- GeSb2S2Te2, sheet: DFT-LDA lowest zone-center optical phonon frequency (negative if imaginary) 43.66 1/cm
- GaAl2BN4 (P3m1): MACE-MPA-0 (machine-learned potential) V/N 9.7 Å³/atom
- Ge7Si (P3m1), +0.5% biaxial strain in the (0001) plane: DFT (PBE) V/N 23.7 Å³/atom
- ReTe2 (R3m): LDA (VWN) calculated energy gap 0.00 eV
- TiNbCo4 (F-43m), under biaxial strain of +1.5% in the (001) plane: SevenNet-l3i5 (machine-learned potential) V/N 12.6 Å³/atom
- CrNbO4 (I-4m2), under biaxial strain of +1% in the (001) plane: DFT-LDA N(E) within ~0.2 eV of EF 0.115 states/eV per atom, spin polarisation of the electronic states near the Fermi level 66.88 %, highest spin magnetic moment among all atomic sites 2.698 Bohr magnetons
- Ta5NbN6 (R3), P = 12 GPa: DFT (PBEsol) N(E) within ~0.4 eV of EF 0.241 states/eV per atom
- Hg6SeTe5 (P3m1): optB88-vdW calculated energy gap 0.00 eV
- Ga4I7 (R-3m): DFT (PBEsol) V/N 37.6 Å³/atom
- NiFe (R-3m), +2% uniaxial strain along [11-20]: DFT (PBEsol) V/N 10.8 Å³/atom [measured: unstrained NiFe (P4/mmm): volume = 11.49 Å³/atom (diffraction)]
- wurtzite GaP: rVV10 calculated minimum vertical band gap 1.192 eV [measured: GaP (P63mc): band gap = 2.19 eV (nanostructure, film, 10 K, photoluminescence excitation)]
- NaLiNb2O6 (R3), under biaxial strain of -0.5% in the (10-10) plane: DFT (PBE) calculated minimum vertical band gap 3.223 eV